Calculated properties

SbFeO3 in R3c
functional: LDA+U
net moment: 0.00 μB/atom

HfZr5CN5 in P3m1, #156, +3% uniaxial strain along [1-100]
functional: LDA
density of states within about 0.4 eV of the Fermi level: 0.298 states/eV per atom

ordered Mg0.375Zn0.625O in Pm, #6
functional: PBE
remark: doubtful: the differences between the cells may be largely numerical noise or rounding
mean electron mass: 0.24 m_e

AgMgN in Pnma, #62, +0.8% uniaxial strain along [100]
functional: PBE
density of states within about 0.4 eV of the Fermi level: 0.166 states/eV per atom

wurtzite BN, +0.75% biaxial strain in the (0001) plane
functional: PBEsol
calculated band gap: 5.08 eV
experiment: unstrained BN (P63/mmc): optical gap 5.96 eV (deep-UV photoluminescence)

ordered Hg0.5Zn0.5Te in R3m, #160, +3% biaxial strain in the (0001) plane
functional: Stillinger-Weber (force field)
volume: 31.8 Å³/atom

ordered HfSSe0.5Te0.5 in Cm, #8
functional: r2SCAN+D3(BJ)
density of states within about 0.4 eV of the Fermi level: 0.153 states/eV per atom

Ru2PbSrO6 in I-42m, #121, +1% biaxial strain in the (110) plane, other dimensions held
functional: PBEsol
density of states within about 0.2 eV of the Fermi level: 0.531 states/eV per atom
spin polarisation near the Fermi level: -24.17 %
largest spin moment on one atom: 0.858 μB
energy relative to the unstrained cell: 2.974 meV/atom
mean in-plane stress, positive in tension: 4.213 GPa

Ru3Sr2BaO9 in Cmmm, #65, -3% biaxial strain in the (100) plane
functional: PBE
remark: doubtful
net moment: 0.31 μB/atom

VBiBr6, 2D form, +3% uniaxial strain along a shortest lattice vector
functional: r2SCAN
net moment: 0.25 μB/atom

Li2Al2SiGe3O12 in P1, +1.6% uniaxial strain along [100]
functional: PBE
lattice constant a: 5.523 Å
lattice constant b: 6.498 Å
lattice constant c: 6.554 Å
density: 3.867 g/cm³
mean distance to the nearest neighbour: 1.765 Å
shortest distance from Ge to its first shell of neighbours: 1.715 Å

ordered Sn0.25Ge0.75O2 in Cmmm, #65
functional: rigid-ion Morse (force field)
volume: 10.0 Å³/atom

ordered W0.5Mo0.5O3 in P21, #4
functional: PW91
remark: doubtful
hole mass (harmonic mean over directions): 1.563 m_e

BP in F-43m, #216, on the lattice of BAs
functional: HSE06@PBE
calculated band gap: 2.18 eV
experiment: unstrained BP (F-43m): band gap 2.0 eV (298 K)

4H-SiC, at 9 GPa
functional: GFN1-xTB (tight binding)
volume: 10.8 Å³/atom
experiment: SiC (R3m) at ambient pressure: volume 10.35 Å³/atom (diffraction)

α-quartz SiO2 in P3121, #152, +2% biaxial strain in the (0001) plane, other dimensions held
functional: PBE+D3(BJ)
energy relative to the unstrained cell: 2.557 meV/atom
mean in-plane stress, positive in tension: 1.708 GPa

AlNi4Ce in Cmmm, #65
functional: MACE-MPA-0 (machine-learned potential)
energy of formation: -0.50 eV/atom

Sn2Cu3Ag3 in Pmm2, #25, -2% biaxial strain in the (001) plane
functional: LDA
remark: doubtful: the k-mesh, or the interpolation on it, may be too coarse
density of states within about 0.2 eV of the Fermi level: 0.265 states/eV per atom

AlN, 2D form
functional: PBE
electron affinity: 2.42 eV

BiSb5Te9, 2D form, +2% uniaxial strain along a shortest lattice vector, other dimensions held
functional: PBE
calculated band gap: 0.56 eV

ordered Hf0.25Zr0.5Ti0.25O2 in P-4m2, #115
functional: PBE
remark: doubtful
hole mass (harmonic mean over directions): 1.608 m_e

TaLaBa2O6 in C2/m, #12, -1% biaxial strain in the (001) plane
functional: PW91
volume: 16.4 Å³/atom

Sn2CGe in P-4m2, #115
functional: PBE
lowest optical phonon at the zone centre (negative if imaginary): 66.64 cm⁻¹

MoCrB8 in C2/m
functional: PBE
shortest distance from Mo to its first shell of neighbours: 2.177 Å
longest distance from Mo to its first shell of neighbours: 2.312 Å

ordered Mg0.5Cd0.5Sn0.5Ge0.5O3 in R3, #146, -3% biaxial strain in the (0001) plane
functional: r2SCAN
volume: 10.6 Å³/atom

TaOSe in Pmn21, #31
functional: r2SCAN
density of states within about 0.2 eV of the Fermi level: 0.499 states/eV per atom

Nb5Si3 in I4/mcm, +3% biaxial strain in the (001) plane
functional: PBEsol
volume: 16.4 Å³/atom
experiment: unstrained Nb5Si3 (I4/mcm): volume 15.91 Å³/atom (diffraction)

C14 Fe2W
functional: revPBE
remark: doubtful
density of states within about 0.4 eV of the Fermi level: 1.045 states/eV per atom
spin polarisation near the Fermi level: 11.08 %
largest spin moment on one atom: 1.553 μB

ordered Cd0.5Hg0.5ClBr in Pm, #6
functional: HSEsol
calculated band gap: 2.88 eV

Pb3CGe2 in Cm, #8
functional: PET-MAD-S 1.6 (machine-learned potential)
energy of formation: 0.72 eV/atom

In in I4/mmm, #139, +3.6% biaxial strain in the (001) plane, other dimensions held
functional: PBE+D3(BJ)
remark: doubtful
energy relative to the unstrained cell: 16.73 meV/atom

Co2NiTiSi2 in P21/c, #14, +3.6% shear strain between [100] and [010]
functional: PBEsol
mean distance to the nearest neighbour: 2.291 Å
shortest distance from Ti to its first shell of neighbours: 2.547 Å
longest distance from Ti to its first shell of neighbours: 2.812 Å